Computed values

When the (1 1 0) facet of β-cristobalite silicon dioxide [I-42d, #122] (5.3 Å thick) is calculated with PBE0@PBE, the calculated band gap is 6.81 eV. In the lab, bulk SiO2 (hexagonal, P3121) shows a band gap of 8.9 eV (direct).
When a neutral selenium-on-antimony antisite (site 2 of 4) in triclinic Sb4Te5Se [P1, #1] (supercell size: 30 atoms, reference: pure elements) is calculated with MACE-MPA-0+D3(BJ) (machine-learned potential), the formation energy is 0.79 eV.
When FeCo2Si [Fm-3m] is calculated with GGA-PBE, the mean Fermi velocity is 2.783 10⁵ m/s and the largest spin moment on one atom is 2.712 μB. Experiment gives it an ordered moment of 2.6 μB (L2_1 full Heusler, for Fe, 300 K, XMCD at L2).
We ran DFT-LDA on iron on the indium site (site 5 of 5) in rhombohedral In5As4Sb [R3m, #160] (x_Fe = 6.67%) (remark: doubtful: the moment doesn't fit the electron count, so bands are partly filled on this k-mesh) and found that its net spin moment of the cell is 4.309 μB and its largest spin moment on one atom is 3.196 μB.
When a neutral zirconium-on-tin antisite in cubic SnAlZr6 [Pm-3, #200] (32-site supercell) is calculated with r²SCAN, the density of states within about 0.4 eV of the Fermi level is 1.087 states/eV per atom.
We ran vdW-DF-cx on indium on the tin site in rhombohedral SnGe9 [R3m, #160] (1 out of 4) (remark: doubtful: it includes the strain energy of another functional's geometry) and found that its substitution energy is 0.23 eV.
When Ge substituting for Ga in InGaO3 [P63/mmc] (1 in 6) is calculated with GGA-PBE (remark: doubtful), the substitution energy is 1.46 eV.
When a neutral Al vacancy (next to 1 Al and 3 S) in Al2SeS [P-6m2] (32-atom cell) is calculated with r2SCAN+D3(BJ) (remark: doubtful: the moment doesn't fit the electron count, so bands are partly filled on this k-mesh), the calculated widest gap near the Fermi level is 0.887 eV and the calculated gap between filled and empty levels is 0.000 eV.
We ran GGA-PBEsol on tetragonal Al2CuAg [P4mm, #99] and found that its volume is 14.9 Å³ per atom.
We ran GGA-PBEsol on the (10-10) facet of wurtzite indium(III) phosphide [P63mc, #186] (14.4 Å thick) and found that its electron affinity is 4.22 eV. In the lab, InP (cubic, F-43m) shows an electron affinity of 4.4 eV.
When a sheet of TiS2 [P-3m1] (4 layers) is calculated with PBE+D3(BJ), the density of states within about 0.2 eV of the Fermi level is 0.162 states/eV per atom.
When a two-dimensional crystal of trigonal palladium thiophosphate [P-3m1, #164] (3-layer) is calculated with PBE+D3(BJ), the ionization potential is 6.21 eV.
When Ge3Si3N8 [R-3m] is calculated with r²SCAN, the lattice constant a is 5.646 Å and the lattice constant c is 13.82 Å.
When chlorine on the oxygen site (next to 1 Ir and 2 Pt) in tetragonal PtIrO4 [P-421m, #113] (1 out of 16) is calculated with GGA-PBE, the density of states within about 0.4 eV of the Fermi level is 0.594 states/eV per atom.
We ran TPSS on tetragonal WBa2TeO8 [I-4, #82] (remark: doubtful) and found that its hole mass (harmonic mean over directions) is 4.275 m_e.
We ran GGA-PBEsol on the (0001) facet of A-type yttria (17.3 Å thick) and found that its mean distance to the nearest neighbour is 2.260 Å, its distance between the film's outermost nuclei is 15.73 Å and its shortest distance between two atoms is 2.186 Å.